Q: What does HSEsol give for CdGaAlS4 [I-4]?
A: The V/N is 22.1 Å³ per atom.

In the lab, AgO (C2/c) shows a volume of 13.33 Å³/atom (diffraction).
Q: What does r²SCAN give for argentic oxide (AgO) [P6_222] (non-spin-polarized)?
A: The V/N is 13.0 Å³ per atom.

Q: What does HSE06 give for Ba3Tm2O6 [R-3c]?
A: The V/N is 17.4 Å³ per atom.

Q: What does vdW-DF3-opt2 give for P4Se5S [Cm]?
A: The V/N is 24.7 Å³ per atom.

Q: What does r2SCAN+U give for NiNbO4 [P2/c]?
A: The V/N is 10.4 Å³ per atom.

Q: What does r2SCAN+rVV10 give for Cs7Th6Cl31 [R-3]?
A: The V/N is 29.6 Å³ per atom.

Q: What does r2SCAN+rVV10 give for ScSi(SH)S3 [Cm]?
A: The V/N is 20.9 Å³ per atom.

Q: What does r²SCAN give for Mn2Ir [I4/mmm]?
A: The V/N is 14.1 Å³ per atom.

Q: What does r2SCAN+U give for RaFeO3 [P-3m1]?
A: The V/N is 14.9 Å³ per atom.

Task: estimate the r2SCAN+rVV10 result for WSi2N4 [P63/mmc].
Answer: V/N 10.4 Å³ per atom

Task: estimate the r²SCAN result for Na3AuNb2O4 [R-3m].
Answer: V/N 12.5 Å³ per atom

Experimentally, AgMnO4 (P21/c) has a volume of 13.95 Å³/atom (diffraction).
Task: estimate the r²SCAN result for silver(I) permanganate (AgMnO4) [Imma].
Answer: V/N 13.3 Å³ per atom

Task: estimate the r²SCAN result for Li9Cr2N7 [R3].
Answer: V/N 9.8 Å³ per atom

Q: What does r2SCAN+rVV10 give for ordered Ba0.5Sr0.5HfO3 [I-42m]?
A: The V/N is 14.0 Å³ per atom.

In experiments on LiGaO2 (Pna21), the volume is 10.75 Å³/atom (diffraction).
Task: estimate the PBEsol result for lithium metagallate (LiGaO2) [P4_12_12].
Answer: V/N 11.2 Å³ per atom

Task: estimate the r²SCAN result for ordered BaZr0.5Ti0.5O3 [Fm-3m].
Answer: V/N 13.7 Å³ per atom